{"formula": "YS2", "sg": "P21/c", "xc": "r²SCAN+rVV10", "V/N [Å³/atom]": 20.0}
{"formula": "triclinic TlScZr3Ti4O16", "sg": "P1, #1", "xc": "r²SCANh", "net magnetic moment μ [μB/atom]": 0.00}
{"formula": "monoclinic ordered Cs0.5Rb0.5Sn0.5Si0.5Te2", "sg": "P21/c, #14", "case": "temperature: 300", "xc": "Boltzmann equation in r²SCAN+rVV10", "isotropic average of the lattice thermal conductivity tensor at 300 K (Boltzmann transport, r2SCAN meta-GGA) [W/m-K]": 0.19, "300 K lattice thermal conductivity (LTC) in the lowest-κ direction from r2SCAN Boltzmann transport calculations [W/m-K]": 0.17, "max/min LTC anisotropy at 300 K (DFT-r2SCAN + BTE)": 1.20, "mean relative phonon linewidth at 300 K (dispersion-corrected r2SCAN) [%]": 7.2, "coherence fraction κ_C/(κ_P + κ_C) at 300 K in vdW-corrected r2SCAN [%]": 59}
{"formula": "BeZnSn2As4", "sg": "I-4", "case": "(110) surface", "xc": "r²SCAN", "specific surface energy [J/m2]": 0.74}
{"formula": "hexagonal DyNbB4", "sg": "P6/mmm, #191", "xc": "GGA-PBEsol", "ρ [g/cm3]": 8.12, "N(E_F) [per eV per atom]": 0.15}
{"formula": "monoclinic Na2NiSnO4", "sg": "C2/m, #12", "xc": "r²SCAN+U", "V/N [Å³/atom]": 11.2}
{"formula": "rhombohedral BiRuF6", "sg": "R-3, #148", "xc": "HSE", "computed min. direct gap [eV]": 2.65}
{"formula": "Gd2Ge2O7", "sg": "Fd-3m", "xc": "r²SCAN, at 300 K with vibrations", "r2SCAN volume at 300 K including vibrational effects [Å³/atom]": 11.51, "experimental value": "Gd2Ge2O7 (P1): volume 13.02 Å³/atom (diffraction)"}
{"formula": "CdTe", "sg": "P6422", "xc": "r²SCAN's bands fitted to HSE06's (with spin-orbit coupling)", "HSE06+SOC band gap of the bands used [eV]": 0.81}
{"formula": "rhombohedral CdZn3B6O13", "sg": "R3m, #160", "xc": "r²SCAN", "net magnetic moment μ [μB/atom]": 0.00}
{"formula": "rhombohedral CdHfN2", "sg": "R-3m, #166", "case": "temperature: 600, bands: hse06, carriers: holes, doping: 19", "xc": "AMSET without the carriers' screening of phonons (r²SCAN's bands fitted to HSE06's, with spin-orbit coupling)", "μ_h (AMSET, 600 K) [cm² V⁻¹ s⁻¹]": 18, "AMSET-calculated p-type mobility at 600 K along the axis with the second-highest mobility [cm² V⁻¹ s⁻¹]": 18, "relative contribution of polar optical phonons to hole scattering in the pure crystal at 600 K [%]": 93, "hole POP scattering rate at 600 K (undoped crystal) [per ps]": 153.6, "AMSET-calculated mobility at 600 K for a hole concentration of 10¹⁹ cm⁻³ [cm² V⁻¹ s⁻¹]": 17, "AMSET electrical conductivity at 600 K for a hole concentration of 10¹⁹ cm⁻³ [S/cm]": 27}
{"formula": "orthorhombic CdIn2GeN4", "sg": "Cmc21, #36", "xc": "r²SCAN", "formation enthalpy [eV atom⁻¹]": -0.07}
{"formula": "tetragonal K3CoO4", "sg": "I-42m, #121", "xc": "r²SCAN+U", "net magnetic moment μ [μB/atom]": 0.00}
{"formula": "hexagonal Mn2IrBe3", "sg": "P63/mmc, #194", "xc": "r²SCAN", "net magnetic moment μ [μB/atom]": 0.00}
{"formula": "tetragonal MgGaAlO4", "sg": "P4122, #91", "xc": "HSE", "computed band gap E_g [eV]": 5.58}
{"formula": "trigonal Sr8Zr2Ta19Fe19Co2Sb21S8", "sg": "P3m1, #156", "xc": "r²SCAN", "computed band gap E_g [eV]": 0.00}
{"formula": "tetragonal Ca3VO4", "sg": "I4/mmm, #139", "case": "temperature: 300", "xc": "Boltzmann equation in r²SCAN+U", "mean relative phonon linewidth at 300 K (r2SCAN+U) [%]": 1.5, "relative contribution of phonon coherences to the lattice thermal conductivity at 300 K (BTE, r2SCAN+U) [%]": 2.25}
{"formula": "tetragonal Hf4O5N2", "sg": "I4cm, #108", "xc": "r²SCAN", "formation enthalpy [eV atom⁻¹]": -3.19}
{"formula": "Sc3TiRh4AsTe3", "sg": "I222", "xc": "Meep, on r²SCAN with the gap of HSE06", "wire-grid polarizer extinction ratio at 365 nm [dB]": 43.3, "wire-grid polarizer transmittance at 365 nm [%]": 62}
{"formula": "rhombohedral Pt5Te6", "sg": "R-3m, #166", "case": "spin-orbit: if heavy", "xc": "the Boltzmann equation for a metal (on r²SCAN's electron-phonon coupling, with PBEsol's spin-orbit correction)", "phonon-limited electrical resistivity at 300 K (r2SCAN, including any spin-orbit correction) [μΩ·cm]": 26.45, "phonon-limited resistivity along the most conductive direction at 300 K [μΩ·cm]": 19.35, "electrical resistivity anisotropy ratio (max/min)": 5.16, "electron mean free path λ at 300 K (r2SCAN, with any SOC correction) [nm]": 8.1, "Drude relaxation time at 300 K (r2SCAN, with any spin-orbit correction) [fs]": 12.7, "electrical resistivity of a square nanowire 8 nm wide at 300 K (r2SCAN, with any SOC correction) [μΩ·cm]": 34.1}
{"formula": "orthorhombic Ba2PtSi", "sg": "Cmcm, #63", "xc": "r²SCAN", "bulk elastic modulus [GPa]": 46}
{"formula": "trigonal Sc2RhTa3O6F12", "sg": "P-3, #147", "xc": "HSE", "computed min. direct gap [eV]": 4.59, "computed energy gap including spin-orbit interaction [eV]": 4.53}
{"formula": "monoclinic Cu2Ti2SnO8", "sg": "C2/m, #12", "xc": "r²SCAN+U", "rigidity modulus [GPa]": 57, "E-modulus [GPa]": 146}
{"formula": "Sr3Al2O6", "sg": "R3c", "case": "(01-12) surface", "xc": "r²SCAN", "specific surface energy [J/m2]": 1.21}